Within r2SCAN meta-GGA, NbTi5Si6 [Immm] is found to have a lattice constant a of 3.594 Å, a lattice constant b of 4.288 Å and a lattice constant c of 22.80 Å. Within BEEF-vdW, the (0 1 0) monoclinic BiBa$_2$SbO$_6$ surface (thickness t = 12.0 Å) is found to have an electron affinity of 3.61 eV. Within r2SCAN+rVV10, the (100) surface of SrNbO3 [Pnma] (5.7 Å film) is found to have a work function of 2.53 eV. Within TM, the (11-20) surface of HfTaNb2C4 [R3m] (7.9 Å film) is found to have a work function of 3.71 eV. An Au$_\text{Al}$ center (15-fold site) in Al$_2$Fe$_3$Si$_3$ [P-1, No. 2] (1 in every 8 substituted) was studied in B3PW91 (remark: doubtful: the step to a band edge, which was taken from another method's bands, may not hold here), where its calculated widest gap near the Fermi level equals 0.234 eV and its calculated gap between filled and empty levels equals 0.000 eV. Experimentally, undoped Al2Fe3Si3 (P-1) has a band gap of 0.18 eV (polycrystal, Arrhenius plot of resistivity). Within PBEsol+DMFT, Cu$_2$Ag$_5$Co$_7$ [P3m1, No. 156] is found to have a largest lasting moment of a d shell in the paramagnet of 1.489 μB and a largest instantaneous moment of a d shell of 1.821 μB. Co$_2$FeSiGe [Pmma, No. 51] was studied in DFT (PBEsol), where its volume equals 11.8 Å³ per atom. Cs$_2$TeCl$_4$Br$_2$ [I4/mmm, No. 139] was studied in HSE06 hybrid DFT, where its calculated band gap equals 3.08 eV. Within r2SCAN+D3(BJ)+SOC, the (10-10) surface of Y4PdAg2Ga [R-3m] (5.8 Å film) is found to have a work function of 3.27 eV. Within HISS, O substituting for F (site 1 of 2) in In2ZrF6 [C2/m] (1 in 18) is found to have a calculated gap between filled and empty levels of 1.483 eV, a net spin moment of the cell of 1 μB and a largest spin moment on one atom of 0.138 μB. A neutral Zn vacancy in PtZn3 [Pm-3m] (32-atom cell) was studied in HSE06 hybrid DFT, where its density of states within about 0.4 eV of the Fermi level equals 0.258 states/eV per atom. Within BLYP, the (1 0 0) AgNa$_2$PO$_4$ surface [I-42m, No. 121] (thickness t = 12.1 Å) is found to have an ionization energy of 4.32 eV.